Computed values

crystal  space group  system  theory  remark  result  experiment
Bi1 F1 Na6 Te1  Cmcm  -  DFT-r2SCAN  -  volume 24.0 Å³ per atom  -
YNi2ScO6  R3  -  r²SCAN+U  -  highest magnetic moment on any atom 1.54 Bohr magnetons; spontaneous magnetization 0.22 T; energy gain of the FM state over the most stable alternative spin configuration 17 meV per magnetic atom  -
BaZn2Sb2  I4/mmm  -  r²SCAN+rVV10  -  density ρ 6.26 g/cc; energy above the convex hull of competing phases 55 meV atom⁻¹; crystal binding energy relative to isolated atoms 2.85 eV atom⁻¹; DOS at E$_F$ 0.06 per eV per atom  -
BeTeCl2  I-4m2  wavelength: 2480, thickness: 10  r²SCAN+rVV10, for the best-conducting or the mean polarisation  -  energy ħω_pl of the lowest plasma resonance (highest-conductivity or mean polarisation) 3.54 eV  -
Ba3 Cu2 F4 S2  I4/mmm  -  optB86b-vdW  -  density ρ 5.40 g/cc; energy above the convex hull of competing phases 11 meV atom⁻¹  -
C2 Sc1 Ta1  I4$_1$/amd  -  DFT-r2SCAN  -  r2SCAN electron-phonon resistivity at 300 K in the lowest-resistivity direction 21.60 μΩ cm; resistivity ratio of the least conductive to the most conductive direction at the r2SCAN level 1.14; electrical resistivity due to phonon scattering at 77 K, calculated with Ziman's formula and the r2SCAN functional 2.53 μΩ cm; temperature coefficient of the phonon-limited resistivity at 300 K 0.46 % per K; Drude relaxation time at 300 K (r2SCAN) 17.2 fs; r2SCAN plasma frequency 3.48 eV  -
bismuth sulfochloride  Pnma  -  r²SCAN+rVV10 with independent particles and r²SCAN+rVV10's gap, where absorption reaches 1 per μm  by direct transitions alone, 0.25 eV above the indirect gap  threshold energy hν for an absorption coefficient of 1 per micron 2.40 eV  -
CdTi(BO3)2  R-3  -  DFT-r2SCAN  -  electronic contribution to the dielectric constant from r2SCAN 4.29  -
Ga1 H3 Mn1  Pm$\bar{3}$m  -  r²SCAN, from the Fermi surface  -  average plasma frequency 6.01 eV  -
NaNbO3  Pnma  -  DFT-r2SCAN  -  calculated band-gap energy 2.51 eV  NaNbO3 (Pbcm): band gap = 3.48 eV
TiAsTe  Immm  -  DFT-r2SCAN  -  density ρ 6.83 g/cc; energy above the convex hull of competing phases 14 meV atom⁻¹; crystal binding energy relative to isolated atoms 4.03 eV atom⁻¹; DOS at E$_F$ 0.12 per eV per atom  -
lithium hexafluoroferrate  R3  transition: Néel  r²SCAN+U fit to orders  -  Weiss temperature θ from a fit to spin-configuration energies 0.0 K; width of the magnon spectrum from mapping the energies of magnetic orders onto a spin model 0.000 meV; spin-wave speed c from a spin model fitted to the energies of magnetic orderings 0.1 km/s  -
Au1 Hf1 Te3 Tl1  P2$_1$/m  -  DFT-HSE06  -  calculated band-gap energy 0.83 eV  -
BiB3O6  C2  -  DFT-HSE06  -  static relative permittivity 4.7  BiB3O6 (α, C2): static permittivity = 12 (single crystal, 298 K, eps11 component, constant stress, impedance method)
Ba1 Cd2 In2  I4/mmm  -  DFT-PBEsol  -  volume 27.8 Å³ per atom  -
F4 Mg1 Pd1  I4/mcm  -  DFT-HSE06  -  calculated band-gap energy 3.21 eV  -
Na1 Nb1 Te2  P6$_3$/mmc  -  DFT-r2SCAN  -  volume 25.5 Å³ per atom  -
In1 Mg1 Rh2  Fm$\bar{3}$m  -  DFT-r2SCAN  -  r2SCAN electron-phonon resistivity at 300 K in the lowest-resistivity direction 3.77 μΩ cm; resistivity ratio of the least conductive to the most conductive direction at the r2SCAN level 1; electrical resistivity due to phonon scattering at 77 K, calculated with Ziman's formula and the r2SCAN functional 0.61 μΩ cm; r2SCAN phonon-limited TCR at 300 K 0.36 % per K; Drude scattering time τ at 300 K 41.5 fs; r2SCAN plasma frequency 5.60 eV  -
scandium oxybromide  Pmmn  -  DFT-r2SCAN  -  effective electron mass m$_n$* in the direction of lowest mass 0.81 m_e; electron DOS mass 3.35 m_e; vertical energy gap from the conduction band edge to the next band up 0.40 eV; minimum interband spacing to the next-higher band over near-edge electron states 0.33 eV; smallest principal effective mass of holes 0.72 m_e; valence-band DOS effective mass 5.28 m_e  -
Ba3 N1 Ra1  P6$_3$/mmc  -  DFT-r2SCAN  -  density ρ 4.02 g/cc; crystal binding energy relative to isolated atoms 2.77 eV atom⁻¹  -
Ba4 Sb3  I$\bar{4}$3d  -  r²SCAN+rVV10  -  calculated band-gap energy 0.00 eV  -
Ba1 Li1 Rh1 S3  Cmcm  temperature: 300  Boltzmann equation in PET-MAD, on a structure that the potential relaxed and DFT didn't  -  mean lattice thermal conductivity κ$_L$ at 300 K (BTE, machine learning potential) 7.01 W/(m K); κ$_{ph}$ at 300 K along the most thermally conductive direction, from the BTE using a machine learning potential (MLP) 10.33 W/(m K); LTC in the most thermally resistive direction at 300 K from the phonon Boltzmann equation with MLIP force constants 4.51 W/(m K); anisotropy factor κ$_{lat}$(max)/κ$_{lat}$(min) at T = 300 K from the BTE with MLIP force constants 2.29; mean phonon thermal conductivity κ$_{ph}$ at 300 K for isotopically pure material (Boltzmann transport, machine-learned force field) 7.07 W/(m K); mode-averaged relative phonon linewidth ⟨Γ/ω⟩ (MLFF + BTE, 300 K) 1.3 %  -
Be1 Pt2 Si1  Fm$\bar{3}$m  -  DFT-r2SCAN  -  density ρ 13.86 g/cc; crystal binding energy relative to isolated atoms 5.42 eV atom⁻¹; DOS at E$_F$ 0.406 per eV per atom  -
KVW3O12  P1  -  DFT-r2SCAN  -  volume 15.6 Å³ per atom  -
tetragonal CsAuI$_3$ perovskite  I4/mmm  -  r²SCAN+rVV10  -  volume 40.5 Å³ per atom  volume = 41.49 Å³/atom (297 K, diffraction)
C1 Sc1 Te1 Zr2  Cmcm  -  DFT-r2SCAN  -  volume 18.8 Å³ per atom  -
Al1 Au1 Sr1  P2$_1$3  -  DFT-r2SCAN  -  ΔH$_f$ -0.68 eV atom⁻¹  -
Mo1 S4 W1  P$\bar{6}$m2  -  G0W0 from r²SCAN  -  lowest direct r2SCAN+G0W0 bandgap 1.97 eV; direct QP gap minus fundamental QP gap (G_0W_0 from r2SCAN) 0.60 eV  Mo1 S4 W1 (alloy, P63/mmc): smallest direct gap = 1.92 eV (80 K, reflectance)
Ni1 Pd2 Zr1  I4/mmm  -  DFT-r2SCAN  -  density ρ 9.94 g/cc; energy above the convex hull of competing phases 108 meV atom⁻¹; crystal binding energy relative to isolated atoms 5.24 eV atom⁻¹; DOS at E$_F$ 0.42 per eV per atom  -
NiAs-type rhodium monotelluride  -  wavelength: 633, thickness: 10  PBEsol, for the best-conducting or the mean polarisation  -  energy ħω_pl of the lowest plasma resonance (highest-conductivity or mean polarisation) 22.67 eV  -
SeS2  P-3m1  -  DFT-HSE06  -  calculated min. direct gap 1.45 eV  -
GeSiS4  I-4  -  r²SCAN+D4  -  density ρ 2.80 g/cc; energy above the convex hull of competing phases 0 meV atom⁻¹  -